First-principles data

Within GGA-PBEsol, orthorhombic CuBiO<sub>2</sub> (Immm) (biaxial ε<sub>∥</sub> = -1.5%, (010) plane) is found to have an orientationally averaged effective hole mass (harmonic average) of 1.280 m₀, an energy difference ΔE with respect to the unstrained lattice of 4.721 meV atom⁻¹ and a direction-averaged in-plane stress σ<sub>ip</sub> (positive for tension) of -2.893 GPa.
orthorhombic ZrNbSi<sub>2</sub> (Pmc2<sub>1</sub>) was studied in PET-OMAD-S (machine-learned potential), where its bulk modulus B<sub>0</sub> equals 155 GPa.
Within MACE-MPA-0 (machine-learned potential), MoSi2-type AlAu<sub>2</sub> is found to have a volume per atom of 16.9 A^3/atom.
Within GGA-PBE, monoclinic HfNb<sub>2</sub>MoN<sub>4</sub> (Cm) (uniaxially strained by -1.5% along [001]) is found to have an a of 12.31 Å, a cell parameter along the b axis of 3.002 Å, a c-axis lattice parameter of 5.090 Å, a D<sub>calc</sub> of 10.02 g/cm^3, a mean NN distance of 2.182 Å and a minimum first-shell distance around Mo of 2.160 Å.
CuAu-ordered AlInAs<sub>2</sub> was studied in GGA-PBE, where its volume per atom equals 26.5 A^3/atom.
Within GGA-PBEsol, zincblende HgTe (lattice fixed to that of CdTe) (remark: doubtful) is found to have an arithmetic mean of the Voigt and Reuss shear moduli of 13.24 GPa, a VRH-averaged elastic modulus E of 36.28 GPa, an elastic tensor component C<sub>11</sub> of 56.21 GPa, an elastic tensor component C<sub>12</sub> of 41.78 GPa, an elastic tensor component C<sub>44</sub> of 19.86 GPa and a Poisson's ratio (Hill) of 0.370. When unstrained HgTe (F-43m) is measured, the shear modulus is 14.6 GPa (290 K, Hill average from single-crystal stiffnesses), the Young's modulus is 39.4 GPa (290 K, Hill average from single-crystal stiffnesses), the C44 is 20.4 GPa (single crystal, 290 K) and the Poisson's ratio is 0.344 (isotropic average of measured elastic constants). When unstrained HgTe (zincblende, F-43m) is measured, the C11 is 54.8 GPa (290 K) and the C12 is 38.1 GPa (290 K).
tetragonal Sc<sub>3</sub>InN<sub>4</sub> (I4/mmm) was studied in GGA-PBEsol, where its calculated band gap equals 0.53 eV.
Within MACE-MPA-0 (machine-learned potential), tetragonal Sr<sub>2</sub>PbTiO<sub>6</sub> (P4/mmm) is found to have a bulk modulus B<sub>0</sub> of 131 GPa.